DFT results

optB86b-vdW gives WZ indium phosphide a directionally averaged hole effective mass (harmonic mean) of 0.142 mₑ. In the lab, InP (P63mc) shows a hole mass of 0.25 m_e (nanostructure, in the basal plane, magneto-photoluminescence up to 29 T).
hybrid DFT (HSE06) gives CsBrF6 (space group R-3m) (-3% uniaxial strain along [0001]) (remark: doubtful) a directionally averaged hole effective mass (harmonic mean) of 6.710 mₑ.
DFT-PBEsol predicts that NaBiSn2O6 (space group Cmm2) (remark: doubtful) has a directionally averaged hole effective mass (harmonic mean) of 1.749 mₑ.
GLLB-SC predicts that Pb₃Si₃N₈ (space group P6̄, #174) (remark: doubtful) has a directionally averaged hole effective mass (harmonic mean) of 1.819 mₑ.